First-principles data

La2IO6Cl [P2_1/c]; r²SCAN; volume per atom: 16.6 Å³/atom
alpha-AgVO3 [C2/c]; G0W0 with the Bethe-Salpeter equation (from r2SCAN) (remark: estimated for the indirect exciton, with the direct one at 2.90 eV); calculated E_g^opt (G0W0+BSE): 2.68 eV
sodium iodate (NaIO3) [R3c]; r2SCAN, of the electrons alone, at long wavelengths; n: 1.833; optical birefringence: 0.088 [experiment: NaIO3 (orthorhombic, Pnma): refractive index 1.63 (at 589 nm, middle principal value)]
FeN4 [P4/mmm]; r²SCAN; volume per atom: 13.1 Å³/atom
RbAuCd4As2 [R-3m]; r²SCAN; formation energy: -0.35 eV atom⁻¹
NbRb3Te4 [Pnma]; r2SCAN+rVV10; min. optical phonon freq. (Γ point): 20 1/cm; highest zone-centre vibrational frequency including the LO shift: 275 1/cm
Nb2Pt3Se8 [Pbam]; HSE; net spin moment: 0.00 μB/atom
Sc2CBr2 [P-3m1]; r²SCAN; average electron effective mass: 0.59 m_0
sodium trifluoroberyllate (NaBeF3) [P-1]; HSE; calculated min. direct gap: 9.62 eV
GaInBaP2 [P-6m2]; r²SCAN; ρ_calc: 4.90 g/cc; energy relative to competing phases: 52 meV atom⁻¹; cohesive energy: 3.55 eV atom⁻¹
CsLiN6 [I-42d]; r2SCAN+rVV10; volume per atom: 18.1 Å³/atom
HgTaS2 [P63/mmc]; r²SCAN; ρ_calc: 8.19 g/cc; energy relative to competing phases: 33 meV atom⁻¹; cohesive energy: 4.47 eV atom⁻¹; Fermi-level density of states: 0.54 per eV per atom
RbCu4PoS2 [P4/mmm]; phonons alone in PBEsol, at 300 K; electron MFP at 300 K: 9.6 nm
Os2TaMg [Fm-3m]; r²SCAN; formation energy: -0.23 eV atom⁻¹
Be2Zr [P6/mmm], compare: mixture; GGA-PBEsol; PBEsol equilibrium volume: 13.33 Å³/atom; E_form at the PBEsol level: -0.158 eV atom⁻¹
Pb2V2O7 [P21/c]; r2SCAN+rVV10; volume per atom: 14.6 Å³/atom [experiment: volume 14.86 Å³/atom (diffraction)]
silver tetrafluoroaurate (AgAuF4) [I4/mcm]; r2SCAN+rVV10; largest Brillouin scattering figure of merit n⁷p²/ρv: 4502.6 10⁻⁹ m² s/kg; pressure coefficient of the mean refractive index: 41.01 10⁻³ per GPa; maximum stress-optic constant C: 58 per TPa; largest longitudinal-mode acousto-optic figure of merit: 205.69 10⁻¹⁵ s³/kg
Nb2Na2O5F2 [I4_1md]; r²SCAN; formation energy: -2.92 eV atom⁻¹
Sn2In2Sc [Cmmm]; GGA-PBE; volume per atom: 25.4 Å³/atom
lead metastannate (PbSnO3) [R-3]; r²SCAN; lowest optical phonon frequency: 86 1/cm; wavenumber span over which the real part of the dielectric function ε_1 is negative, within 30 to 330 cm⁻¹: 4 1/cm
Hf2AlN3 [R3m]; r2SCAN+rVV10; net spin moment: 0.00 μB/atom
MgZrAu2 [Fm-3m]; GGA-PBEsol; formation energy: -0.63 eV atom⁻¹
NaRb3Ge4 [Cmcm]; HSE; calculated min. direct gap: 1.87 eV
KBa2SbO [P4/mmm]; G0W0 with spin-orbit coupling; calculated VBM–CBM gap: 1.05 eV
NbSnSe2 [P-6m2]; r2SCAN+rVV10; calculated VBM–CBM gap: 0.00 eV
LaBN2 [R-3m]; r²SCAN; ρ_calc: 4.39 g/cc; energy relative to competing phases: 91 meV atom⁻¹; cohesive energy: 6.40 eV atom⁻¹
PtCoZrSc [F-43m]; r²SCAN; volume per atom: 17.4 Å³/atom
KBOC (K3B6O10Cl) [R3m]; r²SCAN; net spin moment: 0.00 μB/atom
ZnMgK4O4 [I222]; GW (G0W0@r2SCAN); calculated VBM–CBM gap: 5.02 eV
Cd2SI2 [R-3m]; r2SCAN+rVV10 with independent particles and r2SCAN+rVV10's gap, at long wavelengths; long-wavelength birefringence in the independent-particle approximation: 0.012; long-wavelength refractive index (IPA): 2.53
Ca2BaF6 [Immm]; HSE; formation energy: -4.02 eV atom⁻¹
thorium diselenide (ThSe2) [P4/n]; HSE; calculated VBM–CBM gap: 1.53 eV